* TiCaBaSe4 (space group P21/m): DFT-PBEsol volume per atom 28.0 Å³ per atom
* SnGa2Pd3Sr3 (space group Imm2): DFT-r2SCAN volume per atom 23.3 Å³ per atom
* GaNi2Mg (space group Fm-3m): DFT-PBEsol volume per atom 12.4 Å³ per atom
* Cu8Ir (space group I4/mmm): SevenNet-l3i5 (machine-learned potential) volume per atom 12.3 Å³ per atom
* Cr2V5Hf (space group I4/mmm): DFT-PBEsol volume per atom 13.4 Å³ per atom
* Ni2Pt2Pd3Mn3 (space group P4mm): DFT-r2SCAN volume per atom 14.0 Å³ per atom
* zirconium dodecaboride (space group Fm-3m): DFT (LDA) volume per atom 7.5 Å³ per atom [measured: volume 7.82 Å³/atom (293 K, diffraction)]
* AgCuSe3 (space group C2): MACE-MPA-0 (machine-learned potential) volume per atom 22.4 Å³ per atom
* Ni3Pu (space group Pm-3m): SevenNet-l3i5 (machine-learned potential) volume per atom 14.5 Å³ per atom [measured: Ni3Pu (R-3m): volume 14.64 Å³/atom (diffraction)]
* HgCu2SiO4 (space group Pmn21): DFT-r2SCAN volume per atom 12.0 Å³ per atom
* Sn4CuLiNbHf (space group Pmm2): DFT-r2SCAN volume per atom 19.4 Å³ per atom
* L12 Pd3Ti, -3.6% uniaxial strain along [111]: EAM (force field) volume per atom 15.6 Å³ per atom [measured: unstrained Pd3Ti (Pm-3m): volume 13.94 Å³/atom (diffraction)]